Calculated properties

compound; symmetry; case; method; result; experiment
V6SiAs; Pm-3; -; r²SCAN+rVV10; calculated band-gap energy 0.0 eV; -
NiCo3Ac3BaC8; P4_1; temperature: 600, bands: hse06, carriers: electrons, doping: 19; perturbation theory (r²SCAN); electronic contribution to the dielectric constant as entered in AMSET 19.9; -
BiAgO2; R-3m; -; optB86b-vdW; "theoretical density 7.83 g/cc; decomposition energy (negative if stable) 77 meV per atom"; -
Cd3Sn; Pm-3m; -; r²SCAN+rVV10; "degree of current spin polarization (negative when minority-spin dominated) 0.00 %; rms electron velocity at the Fermi level 13.88 10⁵ m/s; smallest unscreened plasma frequency for any polarisation direction 9.49 eV; ρλ figure of merit 8.0 10⁻¹⁶ Ω m²; best-axis ρλ product 8.0 10⁻¹⁶ Ω m²; ρλ along the worst axis 8.0 10⁻¹⁶ Ω m²"; -
RbAu (rubidium auride); Pm-3m; carriers: holes; a thermal average over PBEsol's bands (fitted to HSE06's, with spin-orbit coupling); valence-band conductivity effective mass based on HSE06 bands 0.160 m_0; -
Lu4C3; I-43d; -; hybrid DFT (HSE06); calculated minimum direct band gap 1.21 eV; -
Zr4AsN4Br2; R-3m; -; r²SCAN+D4; "theoretical density 5.71 g/cc; DOS at E_F 0.131 per eV per atom"; -
Sn2GeN4; Fd-3m; -; DFT (r2SCAN); "shear elastic modulus 136 GPa; E 334 GPa"; -
forsterite (magnesium orthosilicate); Pnma; -; DFT (r2SCAN); cell volume per atom 10 Å^3/atom; volume 10.33 Å³/atom (298 K, diffraction)
Sn5PoTe4; I4/m; -; r²SCAN+rVV10; cell volume per atom 32 Å^3/atom; -
ZnLu2S4; P-3m1; -; hybrid DFT (HSE06); "calculated minimum direct band gap 1.88 eV; calculated band gap with SOC 1.82 eV"; ZnLu2S4 (olivine type, Pnma): band gap 3.7 eV
HfLi2Cs2O4; Cmce; (0 0 1) face; DFT (r2SCAN); ionisation energy 3.2 eV; -
Cd8Ag4La; I4/mcm; -; DFT (PBEsol); net spin moment 0.0 Bohr magnetons per atom; -
Fe3O8; R-3m; -; Meep, on r²SCAN; "extinction ratio of the wire grid at 193 nm 9.1 dB; transmission of the wire grid at 193 nm 30 %"; -
Ti2Sc2Be2MgO10; P2_1/c; -; DFT (r2SCAN); cell volume per atom 10 Å^3/atom; -
TiNiTl2O6; P2_1/c; -; r²SCANh; "calculated minimum direct band gap 1.53 eV; theoretical density 9.06 g/cc; decomposition energy (negative if stable) 48 meV per atom"; -
ReO2; Pbcn; -; DFT (r2SCAN); cell volume per atom 10 Å^3/atom; volume 10.41 Å³/atom (diffraction)
Ga4ZnAs4S; Imm2; -; DFT (r2SCAN); formation energy per atom -0.5 eV/atom; -
AuCoO2; P6_3/mmc; -; r²SCANh; net spin moment 0.0 Bohr magnetons per atom; -
Li4Bi2O; Cmmm; -; vdW-DF3-opt2; cell volume per atom 17 Å^3/atom; -
LaFe4P12; Im-3; wavelength: 633, thickness: 10; r²SCAN, from the optical spectrum; free-carrier plasma frequency ω_p 1.60 eV; -
ordered ZnSe0.75S0.25; P-43m; -; DFT (r2SCAN); lattice thermal conductivity along the most conductive direction at 300 K (BTE, r2SCAN) 16.89 W/m-K; -
Al3YO6; C2/m; -; r²SCAN, from the elastic constants; "longitudinal elastic wave velocity of the polycrystalline aggregate 8.62 km/s; shear-wave speed in the polycrystal 5.07 km/s; Debye temperature θ_D calculated from elastic constants 746 K"; -
Mg4ZrN4; P-1; -; DFT (r2SCAN); cell volume per atom 13 Å^3/atom; -